CLu3Pb (space group Pm-3m, No. 221) by PET-OMAD-S (machine-learned potential) → volume 21.3 Å³/atom
SrPb (space group Cmcm) by GGA-PBEsol → volume 35.4 Å³/atom; vs expt.: volume = 35.66 Å³/atom (diffraction)
zinc-blende InAs (space group F-43m), at 4.5 GPa by GGA-PBEsol (remark: without LO-TO splitting) → top optical phonon 229 cm-1; vs expt.: InAs (zinc blende, F-43m) at ambient pressure: highest zone-centre phonon = 218.7 cm⁻¹ (300 K, micro-Raman backscattering)
tetragonal barium molybdate by GGA-PBEsol → calculated band gap 4.02 eV; vs expt.: optical gap = 4.3 eV (scheelite, powder, solid-state synthesis at 900 C, crystallite size 154 nm, UV-Vis absorption)
ordered Hf0.5Zr0.5NbN2 (space group P-6m2, No. 187) by GGA-PBEsol → bulk modulus 302 GPa
AuCuInSb (space group P3m1, No. 156) by r²SCAN (remark: without LO-TO splitting) → top optical phonon 200 cm-1
Al2As3In (space group P3m1, No. 156) by HSE06@PBE → calculated smallest direct gap 1.577 eV
Si5Sn (space group I-4m2, No. 119) by GFN1-xTB (tight binding) → shear modulus (Hill average) 36.88 GPa, Young's modulus (Hill average) 96.07 GPa, elastic constant C11 139.0 GPa, elastic constant C12 39.82 GPa, elastic constant C13 62.95 GPa, elastic constant C33 120.3 GPa